When an As atom occupying a S lattice site (As_S) (next to 3 Re) in Re3SnS4Te4 (space group R3m) (1 in 16) is calculated with DFT-r2SCAN, the substitution energy E_sub is 0.95 eV.
We ran DFT-r2SCAN on a neutral Ir vacancy (V_Ir) (site 4 of 4) in Nb2CrIr9 (space group P4/mmm) (48-atom cell, from the pure elements) and found that its ΔEf is 3.01 eV.
When Y4In2O (space group P21/m) is calculated with DFT-r2SCAN, the length of lattice vector a is 6.362 Å, the b lattice parameter is 6.859 Å, the unit-cell edge length c is 9.061 Å, the density is 5.393 g/cm3, the average distance from each atom to its closest neighbor is 2.474 Å and the conventional-cell β is 110.5 deg.
We ran DFT-r2SCAN on K5AuI4 (space group I4/mmm) and found that its average electron effective mass is 0.66 m₀.
When I substituting for Te (next to 3 Sb) in BiSb2Te3 (space group P-3m1) (1 in 18) is calculated with r2SCAN+D3(BJ), the calculated energy gap between occupied and unoccupied states is 0.000 eV.
We ran WC on a neutral H interstitial (H_i) in Ba6PdN (space group C2/m) (32-atom cell, from the pure elements) (remark: doubtful: it includes the strain energy of another functional's geometry) and found that its ΔEf is -0.97 eV.
When the (311) surface of PtAg3 (space group Pm-3m) (7.3 Å film) is calculated with BEEF-vdW, the DOS within ~0.2 eV of EF is 0.321 states/eV per atom.
When a Pb atom occupying an Al lattice site (Pb_Al) (site 3 of 4) in ScHf3Al8 (space group P3m1) (1 in 24) is calculated with DFT (LDA) (remark: doubtful: it includes the strain energy of another functional's geometry), the substitution energy E_sub is 1.86 eV.
When a Zr atom occupying a Ca lattice site (Zr_Ca) in CaWO4 (calcium tungstate) (space group C2/c) (1 in 4) is calculated with AM05 (remark: doubtful: it includes the strain energy of another functional's geometry), the substitution energy E_sub is 1.77 eV.
When the (100) surface of MoIr8 (space group I4/mmm) (12.2 Å film) is calculated with SG4, the WF is 4.73 eV.
When Fe substituting for Ga in Ti2GaC MAX phase (space group P63/mmc) (1 in 8) is calculated with DFT-PBEsol (remark: doubtful), the net spin magnetization integrated over the cell is 1.859 μB.
We ran DFT-PBEsol on a W atom occupying an As lattice site (W_As) in Cu3AsS4 (space group P-43m) (1 in 4) and found that its substitution energy E_sub is -0.86 eV.
When Cu substituting for Sn in α-PbO2-type SnO2 (space group Pbcn) (1 in 16) is calculated with DFT (LDA) (remark: doubtful: it includes the strain energy of another functional's geometry), the substitution energy E_sub is 6.44 eV.
We ran rVV10 on neutral Hf on the Al site (Hf_Al) in HfFePtAl (space group F-43m) (32-atom cell) and found that its DOS within ~0.4 eV of EF is 0.481 states/eV per atom, its spin polarisation of the electronic states near the Fermi level is 40.64 %, its net spin magnetization integrated over the cell is 8.938 μB and its largest single-site spin moment (m_max) is 1.285 μB.
Experiment gives ScVO4 (I41/amd) an optical gap of 3.49 eV (77 K, lowest band of the luminescence excitation spectrum). When ScVO4 (scandium vanadate) (space group Cmcm) is calculated with DFT-HSE06, the calculated energy gap is 4.69 eV.
When a N atom occupying an O lattice site (N_O) (next to 2 Mn and 1 Pd) in a sheet of MnPdO4 (1 in 24) is calculated with DFT-r2SCAN (remark: not the ground state; doubtful), the calculated width of the largest electronic gap close to EF is 1.187 eV and the calculated energy gap between occupied and unoccupied states is 1.187 eV.